β-Na2S2 by RPBE => formation enthalpy -0.80 eV per atom; vs experiment: formation enthalpy = -398 kJ/mol (powder, 298.15 K, experimental value quoted from the National Bureau of Standards tables)
AlOCl in Pmmn by PET-OMATPES (a learned potential that was trained on r2SCAN), at its own relaxed structure and not DFT's => formation enthalpy -2.64 eV per atom; vs experiment: formation enthalpy = -794.8 kJ/mol (powder, 298 K, solution calorimetry)
K3NaSn3Se8 in P4/nbm by optB88-vdW => formation enthalpy -0.81 eV per atom
monoclinic ZnAs2 by BLYP => formation enthalpy -0.18 eV per atom; vs experiment: formation enthalpy = -10 kcal/mol (298 K)
Y3Fe5O12 garnet by r2SCAN+D3 => formation enthalpy -2.57 eV per atom; vs experiment: formation enthalpy = -4980 kJ/mol (cubic garnet, powder, 298 K, oxide melt drop solution calorimetry)
Cs2CO3 in P21/c by HSE06+D3 => formation enthalpy -1.89 eV per atom; vs experiment: formation enthalpy = -1139.7 kJ/mol (298 K)
Sr2SnS3F2 in Pnma by revPBE => formation enthalpy -2.08 eV per atom
delafossite CuGaO2 by DFT-r2SCAN => formation enthalpy -1.51 eV per atom
stannite-type Cu2CoSnS4 by r2SCAN+rVV10, corrected for spin-orbit coupling => formation enthalpy -0.46 eV per atom
Tm2ZnS4 in Pnma by vdW-DF-cx => formation enthalpy -1.76 eV per atom
trirutile CoSb2O6 by DFT-r2SCAN => formation enthalpy -1.51 eV per atom
Pd2Al in Pnma by DFT-PBEsol => formation enthalpy -0.84 eV per atom
LuSi in Cmcm by B3LYP => formation enthalpy -0.68 eV per atom
alpha-V2O5 by BLYP (remark: it relaxed far from the starting structure) => formation enthalpy -2.44 eV per atom; vs experiment: formation enthalpy = -1600 kJ/mol (298 K)
Fe2MnSi in Fm-3m by BEEF-vdW, with its ensemble's spread => formation enthalpy -0.31 eV per atom
BaTe4O9 in C2/c by HSE06+D3 => formation enthalpy -1.39 eV per atom
cubic VO by SCAN => formation enthalpy -2.33 eV per atom; vs experiment: formation enthalpy = -431.8 kJ/mol (face-centred cubic, 298 K)
WCl4 in C2/m by r2SCAN+D4 => formation enthalpy -1.10 eV per atom; vs experiment: formation enthalpy = -443.1 kJ/mol (298 K)
AlI3 in P21/c by r2SCANh => formation enthalpy -0.81 eV per atom; vs experiment: formation enthalpy = -302.9 kJ/mol (polycrystal, 298.15 K, solution calorimetry)
Ba5Nb4O15 in P-3m1 by HSEsol => formation enthalpy -3.12 eV per atom
Ru2TiSi in Fm-3m by BEEF-vdW => formation enthalpy -0.88 eV per atom
fluorite TbO2 in Fm-3m, 4f electrons treated as valence by PBE+U => formation enthalpy -2.65 eV per atom; vs experiment: formation enthalpy = -971.5 kJ/mol, or -3.356 eV/atom (298 K)
CoGa2O4 in Imma by revPBE => formation enthalpy -1.35 eV per atom
Zn3As2 in P42/nmc by LAK => formation enthalpy -0.25 eV per atom; vs experiment: formation enthalpy = -136 kJ/mol
L12 NbRh3 by RPBE => formation enthalpy -0.53 eV per atom
cyanospinel K2Hg(CN)4 by r2SCAN, corrected for spin-orbit coupling => formation enthalpy -0.02 eV per atom; vs experiment: formation enthalpy = -32.2 kJ/mol, or -0.0303 eV/atom
TlAgTe2 in I-4m2 by HSE06+D3 => formation enthalpy -0.01 eV per atom; vs experiment: formation enthalpy = -62.1 kJ/mol (298 K, EMF)
Cs2In2(Te4O10)(TeO3)2 in P-1 by DFT-PBEsol => formation enthalpy -1.32 eV per atom
CaBi2 in Cmcm by HSE06, corrected for spin-orbit coupling => formation enthalpy -0.58 eV per atom
Ba2BiInS5 in Cmc21 by RPBE => formation enthalpy -1.22 eV per atom
K3B6O10Cl in R3m by BEEF-vdW => formation enthalpy -2.38 eV per atom
YbAs in Fm-3m by B3LYP => formation enthalpy -0.95 eV per atom; vs experiment: formation enthalpy = -61.8 kcal/mol (NaCl structure)